First-principles data

1. Fe2HfO6Ti in R3, rhombohedral, external pressure of 4.5 GPa: LDA largest on-site spin moment 0.000 Bohr magnetons
2. LiVF3 in R-3: PBEsol largest on-site spin moment 1.876 Bohr magnetons
3. Ag2CuMn9O16 in C222, orthorhombic: r2SCAN largest on-site spin moment 4.450 Bohr magnetons
4. MnSb2W in P-3m1, trigonal: PBE largest on-site spin moment 3.017 Bohr magnetons
5. Ag9Gd11Ni4 in Cmmm, orthorhombic: PBE+U largest on-site spin moment 7.080 Bohr magnetons
6. CdFe8O16V3 in Pmm2, orthorhombic: r2SCAN largest on-site spin moment 4.010 Bohr magnetons
7. FeO6Pb2Ta in Fm-3m, cubic: PBE largest on-site spin moment 3.996 Bohr magnetons [measured: FeO6Pb2Ta (alloy, R3m): ordered moment 3.08 μB (for Fe, 10 K, neutron powder diffraction)]
8. BaMnO6SrW in F-43m, cubic, external pressure of 8 GPa: r2SCAN (remark: doubtful: the k-mesh, or the interpolation on it, may be too coarse) largest on-site spin moment 3.814 Bohr magnetons
9. Cu2MnS4Ti in I-42m, tetragonal: PBEsol (remark: not the ground state) largest on-site spin moment 3.986 Bohr magnetons
10. Ge5Mn3Na2O14 in P-1, triclinic: PBE+U largest on-site spin moment 4.600 Bohr magnetons
11. FeK2LiO3 in Cmme, orthorhombic: r2SCAN largest on-site spin moment 3.830 Bohr magnetons
12. Ca3Mn2O7 in Cmcm, orthorhombic, (001) in-plane biaxial strain of -1.2%: LDA largest on-site spin moment 2.764 Bohr magnetons
13. Cr6Ga6Gd in Immm, orthorhombic: PBE+U largest on-site spin moment 6.910 Bohr magnetons
14. CuLi2O8W2 in P-1, triclinic, under uniaxial strain of +3% in the [100] direction, other dimensions fixed: revPBE largest on-site spin moment 0.566 Bohr magnetons [measured: CuLi2O8W2 (P-1): ordered moment 0.65 μB (for Cu, at 1.5 K, by neutron diffraction, on a polycrystal)]
15. MoNbO5 in Amm2, orthorhombic, external pressure of 4 GPa: HSEsol largest on-site spin moment 0.371 Bohr magnetons
16. F2GeO4V2 in Pnma, orthorhombic, (100) in-plane biaxial strain of -1%: HSE06 largest on-site spin moment 1.529 Bohr magnetons
17. CaFeOS in Cmc21, orthorhombic, (001) in-plane biaxial strain of -0.5%: vdW-DF-cx largest on-site spin moment 2.960 Bohr magnetons
18. Mn2SnTiO6 in R3: mBJ largest on-site spin moment 4.559 Bohr magnetons
19. CoKO2 in I-42d, tetragonal: PBE largest on-site spin moment 2.178 Bohr magnetons
20. MnRb5Si2 in P63/mmc, hexagonal: PBE largest on-site spin moment 3.790 Bohr magnetons
21. CaCr2O4 spinel, FM: revPBE+U largest on-site spin moment 2.729 Bohr magnetons [measured: CaCr2O4 (Pnma): ordered moment 2.88 μB (for Cr, 1.5 K, neutron powder diffraction)]
22. MnCdSn2O6 in R3, on the lattice of CaCdSn2O6: PBE largest on-site spin moment 4.473 Bohr magnetons
23. BiMnS3 in C2/m, +0.75% biaxial strain in the (010) plane: r2SCAN+rVV10 largest on-site spin moment 3.043 Bohr magnetons
24. CrCu4F12Na in Cmmm, orthorhombic: PBE+U largest on-site spin moment 2.940 Bohr magnetons
25. rhombohedral Br3Cr, -1.5% (0001) biaxial strain, out-of-plane dimension fixed: r2SCAN+rVV10 largest on-site spin moment 3.032 Bohr magnetons [measured: unstrained Br3Cr (rhombohedral layered, R-3): ordered moment 2.74 μB (for Cr, 6 K, neutron powder diffraction)]
26. B2CoFO4 in P32, trigonal: PBE+U largest on-site spin moment 1.950 Bohr magnetons
27. GdIrGe in Pnma: PBE+U largest on-site spin moment 6.910 Bohr magnetons
28. CdCrO4Zn in P4322, tetragonal: PBE+U largest on-site spin moment 2.200 Bohr magnetons
29. Ni6O16Sr4Te in Fmm2, orthorhombic: r2SCAN largest on-site spin moment 1.810 Bohr magnetons
30. Ni, FM: PBE largest on-site spin moment 0.649 Bohr magnetons [measured: Ni (Fm-3m): ordered moment 0.62 μB (for Ni, neutron scattering)]
31. Na5CoSO2 in P4/mmm, -1.5% biaxial strain in the (001) plane, other dimensions held: PBE+U largest on-site spin moment 1.922 Bohr magnetons
32. CoGa8Zr2 in P4/mmm, tetragonal: PBE largest on-site spin moment 0.000 Bohr magnetons